At the r²SCAN, from the Fermi surface level, Hf3Cu4Si2 in P-62m shows a mean plasma frequency of 2.47 eV.
According to r²SCAN, from the Fermi surface, Ni3In4 in C2/m has a mean plasma frequency of 5.41 eV.
According to r²SCAN, from the Fermi surface, Ti4NbIn3 in P4/mmm has a mean plasma frequency of 2.00 eV.
According to r²SCAN, from the Fermi surface, Sr4RhPd in C2/c has a mean plasma frequency of 2.32 eV.
According to r²SCAN, from the Fermi surface, ZrNb3C4 in R-3m has a mean plasma frequency of 5.49 eV.
At the r²SCAN+rVV10, from the Fermi surface level, rock-salt cadmium telluride in Fm-3m shows a mean plasma frequency of 3.27 eV.
According to r²SCAN, from the Fermi surface, γ-titanium aluminide has a mean plasma frequency of 4.24 eV.
At the r²SCAN, from the Fermi surface level, Ti2Pt3 in Cmcm shows a mean plasma frequency of 3.41 eV.
At the r²SCAN, from the Fermi surface level, Pd2Si in P-62m shows a mean plasma frequency of 4.45 eV. Measurements on it find a plasma energy of 2.8 eV (Drude fit to optical constants).
At the r²SCAN+rVV10, from the Fermi surface level, SnSbSe3 in R3m shows a mean plasma frequency of 3.05 eV.
At the r²SCAN, from the Fermi surface level, Sr4MgIn3 in R-3m shows a mean plasma frequency of 3.93 eV.
According to r²SCAN, from the Fermi surface, CaRhCu in Imma has a mean plasma frequency of 3.74 eV.